* CsRbIrCl4Br2 in I-4m2, no. 119, +3.6% biaxial strain in the (001) plane: GAM volume 32.4 Å^3/atom
* MoIr3Pt4 in I4/mmm: PET-OMat-S (machine-learned potential) volume 15.1 Å^3/atom
* zircon gadolinium vanadate, +1.5% biaxial strain in the (100) plane: PET-OMat-S (machine-learned potential) E_strained − E_unstrained 5.369 meV atom⁻¹, average in-plane stress (σxx + σyy)/2 (tensile > 0) 3.912 GPa
* CaMgPF in P4/nmm, no. 129: LDA (remark: doubtful) harmonic mean of the directional hole effective masses 0.666 m₀
* tetradymite-type Sb2SeTe2, -1% biaxial strain in the (11-20) plane: HSEsol calculated minimum vertical band gap 0.161 eV; vs experiment: unstrained Sb2SeTe2 (R-3m): band gap = 0.34 eV (296 K, optical transmission)
* Pt5Ni3 in I-4m2, no. 119: rev-vdW-DF2 DOS near EF (about ±0.2 eV) 1.666 states/eV per atom, spin polarization around the Fermi energy -37.09 %, max. atomic spin moment ms 0.607 Bohr magnetons
* RuNiCu in Imm2, no. 44, +1.6% uniaxial strain along [010]: PET-OMAD-S (machine-learned potential) volume 11.8 Å^3/atom
* W4Mn3 in R-3m, no. 166: r2SCAN+rVV10 magnetic moment 1.01 μ_B/atom
* Se3S2 in Cc, no. 9: r2SCAN+D3(BJ) harmonic mean of the directional hole effective masses 1.429 m₀
* BaLaPt4 in F-43m, no. 216: optPBE-vdW volume 21.2 Å^3/atom
* hexagonal lithium peroxide, +0.75% uniaxial strain along [1-100]: AM05 (remark: doubtful) harmonic mean of the directional hole effective masses 2.630 m₀
* PbHfS3 in R3m, no. 160: r2SCAN volume 25.3 Å^3/atom; vs experiment: PbHfS3 (Pnma): volume = 23.40 Å³/atom (diffraction)
* MnAl (manganese aluminum) in P4/mmm, no. 123, spins up-up-down: HSE06 DOS near EF (about ±0.4 eV) 0.367 states/eV per atom, spin polarization around the Fermi energy -1.85 %, max. atomic spin moment ms 3.617 Bohr magnetons; vs experiment: MnAl (τ, P4/mmm): ordered moment = 1.94 μB (for Mn)
* MoSe2 (molybdenum diselenide) in P-6m2, no. 187: DD-PBE0 calculated Eg 1.38 eV; vs experiment: MoSe2 (2H, P63/mmc): band gap = 1.09 eV
* B7As3Sb4 in R3, no. 146: PET-MAD-S 1.6 (machine-learned potential) arithmetic mean of the Voigt and Reuss shear moduli 98.14 GPa, Hill-averaged Young's modulus 229.8 GPa, elastic stiffness c11 258.9 GPa, elastic stiffness c12 51.37 GPa, elastic stiffness c13 37.30 GPa, elastic stiffness c33 277.5 GPa
* Mg2GeS4 in P-3m1, no. 164, on the lattice of Mg2SiS4: HSE06 calculated Eg 2.86 eV
* AsCl3 (arsenic(III) chloride) in R-3, no. 148, at 4 GPa: PET-MAD-S 1.6+D3(BJ) (machine-learned potential) (remark: without LO-TO splitting) maximum zone-center phonon frequency (no LO-TO splitting) 387 1/cm
* HgZn2Te3 in Imm2: PBEsol lowest ω_opt(Γ) (< 0 if imaginary) 30.83 1/cm
* SnGe4Pb in P3m1: PET-OMAD-S (machine-learned potential) (remark: without LO-TO splitting) maximum zone-center phonon frequency (no LO-TO splitting) 248 1/cm
* PdPtNi2Si4 in P1, no. 1: BEEF-vdW calculated Eg 0.00 eV
* Li2BeSnSe4 in I-4, no. 82, at 1 GPa: SG4 harmonic mean of the directional hole effective masses 0.513 m₀
* Mg4PdRh in Cmmm, no. 65: vdW-DF3-opt2 volume 17.4 Å^3/atom
* Nb2Sn3Te10 in C2/m, no. 12: r2SCAN (remark: doubtful: it includes the strain energy of another functional's geometry) enthalpy of formation -0.26 eV atom⁻¹
* CdZn4S3Se2 in I-4m2, no. 119: Stillinger-Weber (force field) (remark: without LO-TO splitting) maximum zone-center phonon frequency (no LO-TO splitting) 454 1/cm